Calculated properties

formula  space group  system  theory  remark  result  experiment
KCaCO3F  P-6m2  +2% biaxial strain in the (0001) plane  r²SCAN  -  unit cell dimension a 5.188 Å; c 4.429 Å; density 2.545 g/cm3; average distance from each atom to its closest neighbor 1.771 Å; shortest K–X distance (X in the first shell) 2.793 Å; longest center-to-vertex distance in the K coordination polyhedron 2.995 Å  unstrained KCaCO3F (P-6m2): a = 5.101, c = 4.455 Å (295 K, diffraction)
orthorhombic Al<sub>4</sub>P<sub>2</sub>AsSb  Pmm2  -1% biaxial strain parallel to (010)  GGA-PBEsol  -  unit cell dimension a 3.985 Å; lattice constant b 8.115 Å; c 5.625 Å; density 3.347 g/cm3; average distance from each atom to its closest neighbor 2.422 Å; shortest Al–X distance (X in the first shell) 2.389 Å  -
InGa2Sb3  Cm  -  GGA-PBEsol  -  unit cell dimension a 22.99 Å; lattice constant b 4.426 Å; c 7.642 Å; density 5.607 g/cm3; average distance from each atom to its closest neighbor 2.673 Å  -
Ti5CN4  R-3m  -  GGA-PBEsol  -  unit cell dimension a 2.986 Å; c 36.62 Å; density 5.417 g/cm3; average distance from each atom to its closest neighbor 2.106 Å; shortest C–X distance (X in the first shell) 2.112 Å; longest center-to-vertex distance in the C coordination polyhedron 2.112 Å  -
monoclinic V<sub>2</sub>FeNiSb<sub>8</sub>  P2/m  -  GGA-PBE  -  unit cell dimension a 5.970 Å; lattice constant b 3.292 Å; c 13.55 Å; conventional-cell β 90.20 °  -
tetragonal InLiO  P4/mmm  5 GPa  GGA-PBEsol  -  unit cell dimension a 2.910 Å; c 4.413 Å; density 6.119 g/cm3; average distance from each atom to its closest neighbor 2.108 Å; shortest In–X distance (X in the first shell) 2.207 Å; longest center-to-vertex distance in the In coordination polyhedron 2.207 Å  -
monoclinic BiSb<sub>3</sub>Te<sub>6</sub>  Cm  +2% biaxial strain parallel to (001)  PBE+D3(BJ)  -  unit cell dimension a 15.53 Å; lattice constant b 4.340 Å; c 9.446 Å; density 7.015 g/cm3; average distance from each atom to its closest neighbor 2.921 Å; shortest Sb–X distance (X in the first shell) 2.880 Å  -
Li2TaNbO6  R-3  +1.5% uniaxial strain along [0001]  GGA-PBE  -  unit cell dimension a 5.186 Å; c 14.06 Å; density 5.836 g/cm3; average distance from each atom to its closest neighbor 2.001 Å; shortest Ta–X distance (X in the first shell) 2.004 Å; longest center-to-vertex distance in the Ta coordination polyhedron 2.004 Å  -
Ni  -  -  GGA-PBE  -  unit cell dimension a 3.519 Å  a = 3.52 Å (fcc, 298 K)
orthorhombic AlBN<sub>2</sub>  Pmma  -  rev-vdW-DF2  -  unit cell dimension a 6.759 Å; lattice constant b 2.755 Å; c 5.013 Å; density 2.341 g/cm3; average distance from each atom to its closest neighbor 1.542 Å  -
rhombohedral CaPbPt<sub>3</sub>O<sub>8</sub>  R3m  +1.5% uniaxial deformation along [11-20]  LDA  -  unit cell dimension a 6.245 Å; c 15.44 Å; density 9.083 g/cm3; average distance from each atom to its closest neighbor 2.062 Å; shortest Pt–X distance (X in the first shell) 2.007 Å; longest center-to-vertex distance in the Pt coordination polyhedron 2.034 Å  -
tetragonal CdCoO<sub>3</sub>  P4/mmm  4 GPa  GGA-PBEsol  -  unit cell dimension a 3.595 Å; c 3.875 Å; density 7.274 g/cm3; average distance from each atom to its closest neighbor 1.974 Å; shortest Co–X distance (X in the first shell) 1.797 Å; longest center-to-vertex distance in the Co coordination polyhedron 1.937 Å  -
tetragonal Ca<sub>2</sub>TiZrO<sub>6</sub>  P4/mmm  -  r²SCAN  -  unit cell dimension a 5.625 Å; c 4.014 Å; density 4.121 g/cm3; average distance from each atom to its closest neighbor 2.127 Å; shortest Zr–X distance (X in the first shell) 2.007 Å; longest center-to-vertex distance in the Zr coordination polyhedron 2.052 Å  -
orthorhombic Sr<sub>4</sub>Ni<sub>6</sub>TeO<sub>16</sub>  Fmm2  -  PBE+U  -  unit cell dimension a 13.86 Å; lattice constant b 13.87 Å; c 9.829 Å  -
monoclinic Na<sub>2</sub>CO<sub>3</sub>  -  +1.5% biaxial strain parallel to (001)  r²SCAN  -  unit cell dimension a 8.944 Å; lattice constant b 5.355 Å; c 5.876 Å; density 2.569 g/cm3; average distance from each atom to its closest neighbor 1.665 Å; shortest O–X distance (X in the first shell) 1.288 Å  Na2CO3 (C2/m): a = 8.905, b = 5.237, c = 6.045 Å (on the paper's own axes); unstrained Na2CO3 (natrite, C2/m): density = 2.54 g/cm³
orthorhombic Mo<sub>2</sub>S<sub>3</sub>Se  Imm2  +3% biaxial strain parallel to (001)  PBE+D3(BJ)  -  unit cell dimension a 3.275 Å; lattice constant b 25.27 Å; c 5.457 Å; density 5.397 g/cm3; average distance from each atom to its closest neighbor 2.415 Å; shortest S–X distance (X in the first shell) 2.383 Å  -
orthorhombic Y<sub>2</sub>AlSi<sub>2</sub>  Immm  -  r²SCAN  -  unit cell dimension a 4.075 Å; lattice constant b 5.708 Å; c 8.748 Å; density 4.259 g/cm3; average distance from each atom to its closest neighbor 2.685 Å; shortest Si–X distance (X in the first shell) 2.402 Å  a = 4.05, b = 5.748, c = 8.663 Å (single crystal, single-crystal X-ray diffraction, on the paper's own axes)
orthorhombic In<sub>4</sub>GaP<sub>5</sub>  Imm2  -1.5% uniaxial deformation along [001]  GGA-PBEsol  -  unit cell dimension a 4.113 Å; lattice constant b 20.59 Å; c 5.703 Å; density 4.703 g/cm3; average distance from each atom to its closest neighbor 2.466 Å; shortest In–X distance (X in the first shell) 2.525 Å  -
monoclinic HfZrO<sub>4</sub>  P2<sub>1</sub>/m  -  GGA-PBEsol  -  unit cell dimension a 5.153 Å; lattice constant b 3.570 Å; c 7.137 Å; density 8.439 g/cm3; average distance from each atom to its closest neighbor 2.064 Å; conventional-cell β 90.01 °  -
tetragonal Pb<sub>2</sub>HfSnO<sub>6</sub>  P4/m  -1.5% biaxial strain parallel to (001)  GGA-PBEsol  -  unit cell dimension a 5.631 Å; c 4.209 Å; density 10.05 g/cm3; average distance from each atom to its closest neighbor 2.162 Å; shortest O–X distance (X in the first shell) 2.023 Å; longest center-to-vertex distance in the O coordination polyhedron 2.104 Å  -
Nb<sub>6</sub>Fe<sub>7</sub> μ phase  -  -1% biaxial strain parallel to (0001)  GGA-PBE  -  unit cell dimension a 4.818 Å; c 26.84 Å; density 8.754 g/cm3; average distance from each atom to its closest neighbor 2.555 Å; shortest Fe–X distance (X in the first shell) 2.406 Å; longest center-to-vertex distance in the Fe coordination polyhedron 2.887 Å  -
orthorhombic Ba<sub>4</sub>Ti<sub>3</sub>O<sub>10</sub>  Cmce  +1.2% uniaxial deformation along [010]  GGA-PBEsol  -  unit cell dimension a 5.630 Å; lattice constant b 5.703 Å; c 28.96 Å; density 6.093 g/cm3; average distance from each atom to its closest neighbor 2.130 Å; shortest Ba–X distance (X in the first shell) 2.710 Å  -
cubic Au<sub>2</sub>S  Pn-3m  -  GGA-PBEsol  doubtful  unit cell dimension a 5.274 Å; average distance from each atom to its closest neighbor 2.284 Å; shortest Au–X distance (X in the first shell) 2.284 Å; longest center-to-vertex distance in the Au coordination polyhedron 2.284 Å  a = 5.02 Å (Cu2O type, metastable compound)
geikielite (MgTiO<sub>3</sub>)  -  -1% uniaxial deformation along [11-20]  GGA-PBEsol  -  unit cell dimension a 5.053 Å; c 13.88 Å; density 3.928 g/cm3; average distance from each atom to its closest neighbor 1.896 Å; shortest Mg–X distance (X in the first shell) 2.036 Å; longest center-to-vertex distance in the Mg coordination polyhedron 2.160 Å  unstrained MgTiO3 (hexagonal, R-3): density = 3.91 g/cm³; unstrained MgTiO3 (ilmenite, R-3): a = 5.052, c = 13.893 Å (298 K)
CoMnP  P-62m  +0.75% uniaxial strain along [1-100]  GGA-PBEsol  -  unit cell dimension a 5.798 Å; c 3.381 Å; density 7.367 g/cm3; average distance from each atom to its closest neighbor 2.246 Å; shortest Co–X distance (X in the first shell) 2.182 Å; longest center-to-vertex distance in the Co coordination polyhedron 2.247 Å  -
tetragonal Pb<sub>2</sub>TiMnO<sub>6</sub>  P4/mmm  +1% biaxial strain parallel to (001)  GGA-PBE  -  unit cell dimension a 3.974 Å; c 7.734 Å; density 8.336 g/cm3; average distance from each atom to its closest neighbor 2.105 Å; shortest Mn–X distance (X in the first shell) 1.885 Å; longest center-to-vertex distance in the Mn coordination polyhedron 1.987 Å  -
La2PbSnO6  R-3  -1% biaxial strain in the (0001) plane  GGA-PBEsol  -  unit cell dimension a 6.091 Å; c 14.65 Å; density 7.405 g/cm3; average distance from each atom to its closest neighbor 2.169 Å; shortest Sn–X distance (X in the first shell) 2.079 Å; longest center-to-vertex distance in the Sn coordination polyhedron 2.079 Å  -
BaCoPO5  C2  -  PBE+U  -  unit cell dimension a 12.90 Å; lattice constant b 7.515 Å; c 7.387 Å; conventional-cell β 90.10 °  -
14H-SiC  -  -  GGA-PBE  -  unit cell dimension a 3.095 Å; c 35.42 Å; density 3.171 g/cm3; average distance from each atom to its closest neighbor 1.895 Å; min. NN distance for Si 1.894 Å  a = 3.08, c = 35.277 Å (diffraction); SiC (α (6H), P63mc): density = 3.2 g/cm³
Ca2ZrHfO6  P4/mmm  -  GGA-PBE  -  unit cell dimension a 5.826 Å; c 4.119 Å; density 5.295 g/cm3; average distance from each atom to its closest neighbor 2.226 Å; min. NN distance for Zr 2.060 Å  -
orthorhombic Ti<sub>2</sub>CN  Pmm2  +1.2% biaxial strain parallel to (100)  GGA-PBE  -  unit cell dimension a 2.678 Å; lattice constant b 3.013 Å; c 5.215 Å; density 4.804 g/cm3; average distance from each atom to its closest neighbor 2.191 Å; shortest N–X distance (X in the first shell) 2.187 Å  -
PtPd2NiGe4  Pm  -0.5% biaxial strain in the (001) plane  GGA-PBE  -  unit cell dimension a 5.665 Å; lattice constant b 3.613 Å; c 6.216 Å; density 9.884 g/cm3; average distance from each atom to its closest neighbor 2.465 Å; shortest Pd–X distance (X in the first shell) 2.437 Å  -